Computed values

We ran PBE on cesium magnesium fluoride (CsMgF₃) (space group Pm3̄m) (on the lattice of RbMgF3) (remark: without LO-TO splitting) and found that its highest zone-center phonon is 361 cm-1. We ran MACE-MPA-0 (machine-learned potential) on NiVO₃ (nickel vanadium oxide) (space group Cmcm) (remark: without LO-TO splitting) and found that its highest zone-center phonon is 940 cm-1. We ran PET-OMat-S (machine-learned potential) on Hf₃VB₄ (hafnium vanadium boride) (space group Pm) (remark: without LO-TO splitting) and found that its highest zone-center phonon is 716 cm-1. We ran r2SCAN on silver sulfate (Ag₂SO₄) (space group Fddd) (on the lattice of Na2SO4) (remark: without LO-TO splitting) and found that its highest zone-center phonon is 1111 cm-1. When Tl2Cu2Cl3Br3 (space group Cm) is calculated with PET-OMat-S (machine-learned potential) (remark: without LO-TO splitting), the highest zone-center phonon is 280 cm-1. When SnSi₃ (tin silicide) (space group Fmm2) (+1.5% biaxial strain in the (010) plane) is calculated with PBE (remark: without LO-TO splitting), the highest zone-center phonon is 455 cm-1. We ran r2SCAN on a free-standing 2D crystal of Bi₂SSeTe (+0.75% biaxial strain in its plane) (remark: without LO-TO splitting) and found that its highest zone-center phonon is 224 cm-1. We ran SevenNet-l3i5 (machine-learned potential) on MnVAsSb (space group P3m1) (remark: without LO-TO splitting) and found that its highest zone-center phonon is 219 cm-1. When Zr₂HfO₆ (zirconium hafnium oxide) (space group P3̄m1) (at 10 GPa) is calculated with MACE-MPA-0 (machine-learned potential) (remark: without LO-TO splitting), the highest zone-center phonon is 658 cm-1. We ran GFN1-xTB (tight binding) on Ga8P5As3 (space group Pm) (remark: without LO-TO splitting) and found that its highest zone-center phonon is 326 cm-1. We ran PBE on InAl₂GaO₆ (indium aluminum gallium oxide) (space group R3) (remark: without LO-TO splitting) and found that its highest zone-center phonon is 671 cm-1. When Ru₅Pt intermetallic (space group P6̄m2) is calculated with PET-OMat-S (machine-learned potential) (remark: without LO-TO splitting), the highest zone-center phonon is 261 cm-1. When W₃AlC₂ (tungsten aluminum carbide) (space group P6₃/mmc) is calculated with PET-OMat-S (machine-learned potential) (remark: without LO-TO splitting), the highest zone-center phonon is 640 cm-1. When LaZn₃Si₂ (lanthanum zinc silicide) (space group P6/mmm) is calculated with PET-MAD-S 1.6 (machine-learned potential) (remark: without LO-TO splitting), the highest zone-center phonon is 312 cm-1. Experimentally, MoSSe (Janus 2H-type monolayer, P3m1) has a highest zone-centre phonon of 444 cm⁻¹ (monolayer, 10 K, Raman). We ran r2SCAN+D3(BJ) on 3R-MoSSe (space group R3m) (remark: without LO-TO splitting) and found that its highest zone-center phonon is 444 cm-1. Measurements on In0.8Ga0.2As (alloy, F-43m) find a highest zone-centre phonon of 250 cm⁻¹ (far-infrared reflectivity). When In₄GaAs₅ (indium gallium arsenide) (space group R3m) is calculated with PBEsol (remark: without LO-TO splitting), the highest zone-center phonon is 246 cm-1.